At the DFT (PBEsol) level, YTiGe [P4/nmm] shows a volume of 20 A^3/atom. In the lab, it shows a volume of 20.85 Å³/atom (diffraction).
At the DFT (PBEsol) level, Al2TaCo3 [Cm] shows a calculated energy gap of 0.0 eV.
At the DFT (r2SCAN) level, Mg2CdZnTe4 [P3m1] (P3m1 order with 30% unlike pairs) (remark: doubtful: it includes the strain energy of another functional's geometry) shows a relative energy vs. the P3m1 ordering with 20% heteroatomic pairs of 0.935 meV/atom.
At the HSE06@PBE level, CsPt2Se3 [R-3m] (under biaxial strain of +1% in the (0001) plane) shows a calculated energy gap of 1.6 eV.
According to r2SCAN+D3(BJ), TaWS2Se2 [P3m1] (-0.5% biaxial strain in the (0001) plane) has a DOS near E_F (about ±0.4 eV) of 0.318 states/eV per atom, a strain-induced change in total energy of 0.908 meV/atom and an average in-plane stress (σ_xx + σ_yy)/2 (tensile > 0) of -1.331 GPa.
According to PET-MAD-S 1.6 (machine-learned potential), RbBe2BO3F2 [R32] has a volume of 13 A^3/atom. Experiment gives it a volume of 12.53 Å³/atom (293 K, diffraction).
According to RPBE, TiSiO4 [Cmmm] (remark: doubtful: it includes the strain energy of another functional's geometry) has an enthalpy of formation of -2.5 eV per atom.
According to optB88-vdW, NbAg2 [I4/mmm] (at a pressure of 9 GPa) has a volume of 17 A^3/atom.
At the optB86b-vdW+U level, MgCd2CoO4 [Cm] (uniaxially strained by -4.5% along [001]) shows a calculated energy gap of 0.4 eV.
At the PBE+D3 level, Bi3SbSeTe5 [Cm] (under biaxial strain of -1% in the (100) plane) shows a volume of 33 A^3/atom.
According to PET-MAD-S 1.6 (machine-learned potential), rhombohedral perovskite KNbO3 (uniaxially strained by +2% along [0001]) has a volume of 13 A^3/atom. Experimentally, unstrained KNbO3 (P4mm) has a volume of 12.98 Å³/atom (diffraction).
At the DFT (r2SCAN) level, ZrSi3O8 [C2/m] shows a m_e* of 1.30 m_e.